According to PET-OMat-S (machine-learned potential), CoIr in No. 6 (-1% biaxial strain in the (010) plane) has a mean atomic volume of 12.7 Å³ per atom.
According to GGA-PBEsol, PtCuAsS2 in Cmc21 has a mean atomic volume of 17.1 Å³ per atom. In experiments on it, the volume is 17.45 Å³/atom (diffraction).
At the rev-vdW-DF2 level, FeCuOTe in No. 129 (-1.2% biaxial strain in the (001) plane) shows a mean atomic volume of 17.6 Å³ per atom.
According to GGA-PBEsol, Cu2LaSi2 in No. 139 (+4.5% uniaxial strain along [110]) has a mean atomic volume of 16.9 Å³ per atom.
According to GGA-PBEsol, Al2SiO5 in No. 15 has a mean atomic volume of 8.5 Å³ per atom. Experimentally, Al2SiO5 (P-1) has a volume of 9.19 Å³/atom (diffraction).
According to MACE-MPA-0 (machine-learned potential), Zr3N2O3 in No. 36 has a mean atomic volume of 14.8 Å³ per atom.
According to GGA-PBE, alpha-KHF2 in No. 140 (+1.5% uniaxial strain along [100]) has a mean atomic volume of 14.3 Å³ per atom. Experimentally, unstrained KHF2 (I4/mcm) has a volume of 13.68 Å³/atom (diffraction).
According to GGA-PBE, SnGa2V5 in No. 69 has a mean atomic volume of 14.9 Å³ per atom.
At the MACE-MPA-0 (machine-learned potential) level, PbHfSr2O6 in No. 25 shows a mean atomic volume of 15.1 Å³ per atom.
At the PET-OMat-S (machine-learned potential) level, C15b SnCu4Mg (+2% uniaxial strain along [110]) shows a mean atomic volume of 14.8 Å³ per atom.
At the GGA-PBE level, rock-salt ErSb (-2% biaxial strain in the (111) plane) shows a mean atomic volume of 30.1 Å³ per atom. Measurements on unstrained ErSb (Fm-3m) find a volume of 28.46 Å³/atom (diffraction).
At the GGA-PBE level, TlFePr in No. 62 shows a mean atomic volume of 23.9 Å³ per atom.
According to GFN1-xTB (tight binding), Al4In3P3As4 in No. 160 (at 1.5 GPa) has a mean atomic volume of 23.0 Å³ per atom.
According to vdW-DF-cx, Ag5CuSn6 in P-3m1 (-1% biaxial strain in the (0001) plane) has a mean atomic volume of 22.2 Å³ per atom.
At the rev-vdW-DF2 level, ordered WS0.5Se0.5Te in No. 156 (at 1 GPa) shows a mean atomic volume of 21.6 Å³ per atom.
According to SevenNet-l3i5 (machine-learned potential), MnGe4Se2Te3 in No. 107 (+2% uniaxial strain along [001]) has a mean atomic volume of 25.6 Å³ per atom.
At the DFT-LDA level, ordered Al0.25In0.75Sb0.5P0.5 in No. 35 (at 3 GPa) shows a mean atomic volume of 26.6 Å³ per atom.
At the PET-OMat-S (machine-learned potential) level, Pd2ZrSrP2 in No. 160 shows a mean atomic volume of 21.3 Å³ per atom.
At the DFT-LDA level, ordered In0.4Ga0.6Sb in No. 160 shows a mean atomic volume of 30.2 Å³ per atom.
At the WC level, WS3 in No. 221 shows a mean atomic volume of 25.1 Å³ per atom.
At the MACE-MPA-0 (machine-learned potential) level, CoTiO3 in R-3 (-3% biaxial strain in the (10-10) plane) shows a mean atomic volume of 10.3 Å³ per atom. As measured, unstrained CoTiO3 (R-3) has a volume of 10.31 Å³/atom (diffraction).
According to PET-OMat-S (machine-learned potential), Ga4Mn in No. 229 (+3.6% biaxial strain in the (001) plane) has a mean atomic volume of 18.5 Å³ per atom.
At the PBE+D4 level, trigonal Te (at 1 GPa) shows a mean atomic volume of 31.8 Å³ per atom. Measurements on Te (P3121) at ambient pressure find a volume of 33.99 Å³/atom (diffraction).
At the WC level, γ-VH2 shows a mean atomic volume of 6.1 Å³ per atom. In the lab, VH2 (Fm-3m) shows a volume of 6.49 Å³/atom (diffraction).